{"compound": "AlWSi2ON4F", "space_group": "R3m", "system": "temperature: 300", "method": "Boltzmann equation in r²SCAN+rVV10", "mean lattice thermal conductivity at 300 K by the Boltzmann equation in r2SCAN [W/(m K)]": 39.35, "mean width of the phonons, as a share of their frequency, at 300 K by the Boltzmann equation in r2SCAN [%]": 8.00, "share of the lattice thermal conductivity that is tunnelling between modes at 300 K by the Boltzmann equation in r2SCAN [%]": 0.89}
{"compound": "PaTa2B3O12(1 2 0) surface", "space_group": "P-1, triclinic", "method": "r²SCAN", "surface energy [J/m2]": 0.69}
{"compound": "TiW(2 1 0) surface", "space_group": "Fd-3m, cubic", "method": "PBEsol", "surface energy [J/m2]": 2.75}
{"compound": "SbI2", "space_group": "Fd-3m", "method": "r²SCAN+rVV10", "net magnetic moment [μB/atom]": 0.00}
{"compound": "CdSc2O4", "space_group": "Pnma, orthorhombic", "method": "TASK", "calculated excess of the least direct gap over the band gap in TASK [eV]": 0.03}
{"compound": "TiNbB4", "space_group": "P6/mmm", "system": "(10-12) surface", "method": "PBEsol", "work function [eV]": 4.46}
{"compound": "Ni3O4(2 0 1) surface", "space_group": "Cmmm, orthorhombic", "method": "r²SCAN+U", "work function [eV]": 5.82}
{"compound": "GeO2", "space_group": "Pbca", "observed": "GeO2 (P42/mnm): volume = 9.21 Å³/atom (diffraction)", "method": "HSEsol", "volume [Å³/atom]": 9.4}